Fe3N (P6322): theory against experiment

Lattice constant c: expt.: 4.343 Å (ε-Fe3N type); 4.371 Å (hexagonal) | calculated: r2SCAN 4.292 Å; PBEsol 4.263 Å; PBE 4.314 Å
Volume: expt.: 10.58 Å³/atom (diffraction) | calculated: MACE-MPA-0 (machine-learned potential) 10.23 Å³/atom; r2SCAN 10.17 Å³/atom; r2SCAN+rVV10 10.05 Å³/atom; LDA 9.258 Å³/atom; PBEsol 9.668 Å³/atom; PET-OMat-S (machine-learned potential) 10.1 Å³/atom; SevenNet-l3i5 (machine-learned potential) 10.14 Å³/atom; SevenNet-0 (machine-learned potential) 10.13 Å³/atom; rMS-RPBEl 10.08 Å³/atom; PBE 10.22 Å³/atom; optB86b-vdW 9.874 Å³/atom
Lattice constant a: expt.: 2.7 Å (hexagonal, hcp iron subcell) | calculated: r2SCAN 4.676 Å; PBEsol 4.578 Å; PBE 4.656 Å
Net moment: expt.: 1.5 μB (saturation moment per atom, spontaneous magnetisation); 1.51 μB (saturation moment per atom, average per Fe atom); 1.49 μB (saturation moment per atom, ε, 298 K) | calculated: HSE12 2.389 μB/atom; PBE 1.543 μB/atom; AM05 1.544 μB/atom; WC 1.383 μB/atom; PBEsol 1.446 μB/atom; LDA 1.484 μB/atom; mBEEF 1.705 μB/atom; SCAN 1.705 μB/atom; optB86b-vdW 1.469 μB/atom; MS1 1.647 μB/atom; HSE06 2.417 μB/atom; HSE12s 2.447 μB/atom; r2SCAN 1.802 μB/atom; r2SCAN+rVV10 1.768 μB/atom
Density: expt.: 7.353 g/cm³ (X-ray density) | calculated: r2SCAN 7.413 g/cm³; PBE 7.48 g/cm³; PBEsol 7.79 g/cm³